* NiCu2Al3 (P4/mmm, tetragonal): PET-OMat-S (machine-learned potential) (remark: without LO-TO splitting) highest Γ-point phonon frequency 347 1/cm
* K2Cu2Cl3Br3 (Cm): PET-OMat-S (machine-learned potential) (remark: without LO-TO splitting) highest Γ-point phonon frequency 286 1/cm
* CdZnS2 (R3m, rhombohedral), biaxial ε∥ = -1.5%, (10-10) plane: GGA-PBEsol (remark: without LO-TO splitting) highest Γ-point phonon frequency 333 1/cm
* Mg2AgCd (Fm-3m, cubic), 4 GPa: GGA-PBEsol (remark: without LO-TO splitting) highest Γ-point phonon frequency 249 1/cm
* Rb2Mg2SbBi (P4mm): PET-MAD-S 1.6 (machine-learned potential) (remark: without LO-TO splitting) highest Γ-point phonon frequency 254 1/cm
* NiAl (P213, cubic), cell parameters taken from PtAl: GGA-PBE (remark: without LO-TO splitting) highest Γ-point phonon frequency 275 1/cm
* Cu4ICl3 (P-43m, cubic), biaxial ε∥ = -3%, (111) plane: GFN1-xTB (tight binding) (remark: without LO-TO splitting) highest Γ-point phonon frequency 254 1/cm
* Fe3AlC (Pm-3m, cubic), cell parameters taken from Ti3AlC: GGA-PBEsol (remark: without LO-TO splitting) highest Γ-point phonon frequency 398 1/cm
* cubic InAs (F-43m, cubic), biaxial ε∥ = +0.75%, (110) plane: GFN1-xTB (tight binding) (remark: without LO-TO splitting) highest Γ-point phonon frequency 226 1/cm [measured: unstrained InAs (F-43m): highest zone-centre phonon 214.8 cm⁻¹]
* B3 ZnO: PET-MAD-S 1.6 (machine-learned potential) (remark: without LO-TO splitting) highest Γ-point phonon frequency 390 1/cm [measured: ZnO (P63mc): highest zone-centre phonon 552 cm⁻¹ (the silent B1 mode, at 10 K, by inelastic neutron scattering, on a single crystal)]
* thiogallate-type CdAl2Se4, biaxial ε∥ = +0.8%, (001) plane: GGA-PBEsol (remark: without LO-TO splitting) highest Γ-point phonon frequency 367 1/cm
* TiMoN2 (P-3m1, trigonal): DFT-LDA (remark: without LO-TO splitting) highest Γ-point phonon frequency 642 1/cm